According to BEEF-vdW, the (110) surface plane of CrRuIrGa (F-43m) (t_film = 8.4 Å) (remark: not the ground state; doubtful: it includes the strain energy of another functional's geometry) has a surface formation energy of 2.18 J m-2. At the HSE06 level, the (10-10) surface of Ba2Al (P-62m) (15.2 Å film) shows a work function Φ of 2.11 eV. At the r2SCAN level, Y substituting for Ag in AgGaTe2 (I-42d) (1 in 8) shows an a-axis length of 6.401 angstrom, a c-axis lattice parameter of 12.40 angstrom, an avg. dopant–NN distance (4 neighbors) of 2.942 angstrom and a per-atom volume change ΔV/V_0 of 3.581 %. According to DD-r2SCANH, Ga substituting for Zn (site 3 of 3) in MgCd2Zn3Te6 (Pm) (1 in 12) (remark: doubtful) has a cell spin magnetic moment of 1 μ_B. At the r2SCAN level, RuCo2Ni2 (C2/m) shows a magnetic moment per atom of 1.12 μ_B/atom. At the rMS-RPBEl level, a (11-20) film of SrGeF (about 8 Å thick (on the ordered crystal's own axes)) shows a conduction band minimum below the vacuum level of 2.63 eV. At the r2SCAN+rVV10 level, silver metaborate (AgBO2) (C2/c) (remark: doubtful: it includes the strain energy of another functional's geometry) shows an E_form of -1.64 eV per atom. At the LDA level, a film with its surfaces parallel to the (100) planes of ordered In0.5Ga0.5N (approximately 8 Å in thickness, {11-20}-oriented with respect to the parent hexagonal axes) shows a conduction band minimum below the vacuum level of 5.11 eV. At the LDA level, the (001) surface of BaSe3 (Cmcm) (11.7 Å film) shows a calculated E_g^dir of 0.573 eV. As measured, bulk BaSe3 (P-421m) has a smallest direct gap of 1.7 eV (powder, optical absorption edge). At the r2SCAN0 level, C substituting for N (site 2 of 3) in α-P3N5 (C2/c) (1 in 20) (remark: doubtful) shows a calculated largest gap near E_F of 3.364 eV. As measured, P3N5 (amorphous) has an optical gap of 5.1 eV (film, approximate value). At the HISS level, the (11-20) surface of CsCrSe2 (R-3m) (3.9 Å film) shows a maximum atom-resolved spin moment of 3.223 μ_B. According to HSE06, a Sb_Ca center in quicklime (CaO) (on 1 of 16 sublattice sites) (remark: doubtful: a missing or small moment may come from starting with too little spin, or none) has a calculated largest gap near E_F of 3.957 eV and a calculated energy gap between occupied and unoccupied states of 0.000 eV. In experiments on undoped CaO (Fm-3m), the band gap is 7.0 eV.